DFT results

## Be4B [P4/nmm], (100) surface, 6.7 Å film
HSE06 results
remark: doubtful: it includes the strain energy of another functional's geometry
surface energy: 2.2 J/m2

## Li2PtF6 [P42/mnm], neutral H interstitial, 36-atom cell
r2SCAN results
largest shift of a host atom: 0.537 Å

## CuBi$_{3}$O$_{6}$ [P2/m]
r2SCAN+D4 results
energy of formation: -1.1 eV/atom

## BaCu$_{2}$O$_{2}$ [I4$_{1}$/amd]
HSE06 results
calculated band gap: 2.7 eV

## Fr4RbBr5 [Immm], (010) surface, 14.5 Å film
r2SCAN results
calculated band gap: 4.5 eV

## Rh$_{3}$Pt$_{7}$, slab model of the (100) surface, slab thickness ca. 14 Å, Miller indices {110} in the underlying cubic lattice, Pd substitution at the outermost Pt positions
HSE06 results
density of states within about 0.2 eV of the Fermi level: 1.103 states/eV per atom

## wurtzite-derived Mg$_{2}$PN$_{3}$
HLE17 results
calculated widest gap near the Fermi level: 4.426 eV
calculated gap between filled and empty levels: 4.426 eV
experimental value: band gap 5.0 eV (powder, diffuse reflectance)

## (010) Cs$_{2}$BaI$_{4}$ surface [C2/m], 10.1 Å thick film
HSE06 results
electron affinity: 2.0 eV

## Mg$_{15}$Mn [P$\bar{6}$m2], Zn-for-Mg substitution (Zn$_{Mg}$) (site 2 of 5), substitution level 1/30
r2SCAN results
density of states within about 0.4 eV of the Fermi level: 0.393 states/eV per atom
spin polarisation near the Fermi level: -12.26 %
net spin moment of the cell: 8.279 μB
largest spin moment on one atom: 4.393 μB

## Ti$_{10}$VSb$_{5}$ [C2], neutral Ti vacancy (Vac$_{Ti}$) (15-fold site), 32-atom supercell, referenced to the pure elements
MACE-MPA-0 (machine-learned potential) results
defect formation energy: 1.6 eV

## Y$_{3}$Pt$_{2}$Cd$_{4}$ [C2/m]
r2SCAN results
volume: 23 Å³/atom

## Mg4YCu2 [R-3m], (10-11) surface, 4.1 Å film
r2SCAN+SOC results
density of states within about 0.2 eV of the Fermi level: 0.635 states/eV per atom

## Ta$_{4}$WSe$_{10}$ [Cm], two-dimensional crystal, 1-layer
LDA results
density of states within about 0.2 eV of the Fermi level: 0.506 states/eV per atom

## MgZr3Pt2PdIn2 [Cm], neutral Zr vacancy (13-fold site), 27-atom cell, from the pure elements
HSE06 results
remark: doubtful: it includes the strain energy of another functional's geometry
defect formation energy: 3.0 eV

## (100) HfNbAu surface [P4/nmm], 3.4 Å thick film
r2SCAN results
mean distance to the nearest neighbour: 2.695 Å
distance between the film's outermost nuclei: 1.977 Å
shortest distance between two atoms: 2.662 Å

## Li2NbF6 [P-31m], (10-10) surface, 17.1 Å film
r2SCAN+SOC results
density of states within about 0.2 eV of the Fermi level: 1.320 states/eV per atom

## BaCaGa [P4/nmm], neutral Ca interstitial, 24-atom cell, from the pure elements
PBEsol results
defect formation energy: 0.3 eV

## Ba$_{4}$SbTe$_{2}$Cl [I4/mmm]
r2SCAN+D3(BJ)-ATM results
volume: 42 Å³/atom

## Cs$_{2}$Ni$_{3}$S$_{4}$ [Fmmm]
LDA results
remark: doubtful: it includes the strain energy of another functional's geometry
energy of formation: -0.9 eV/atom

## Ge$_{2}$As$_{2}$Te$_{5}$ [P$\bar{3}$m1], W-for-As substitution (W$_{As}$), substitution level 1/8
r2SCAN results
calculated gap between filled and empty levels: 0.101 eV

## PbSi5Ge6 [P3m1]
AM05 results
density of states within about 0.4 eV of the Fermi level: 0.176 states/eV per atom

## MoPd$_{5}$Cu$_{2}$ [Fmmm]
r2SCAN results
density: 11.15 g/cm³
mean distance to the nearest neighbour: 2.645 Å
mean distance from Cu to its 12 nearest neighbours: 2.680 Å

## (11$\bar{2}$0) Ba$_{2}$Zn$_{2}$SiSn surface [P$\bar{6}$m2], 6.7 Å thick film
LDA results
remark: doubtful: it includes the strain energy of another functional's geometry
surface energy: 1.0 J/m2

## Ba$_{2}$HfOS$_{3}$ [Immm], As-for-S substitution (As$_{S}$) (next to 1 Hf), substitution level 1/15
PBEsol results
substitution energy: 3.0 eV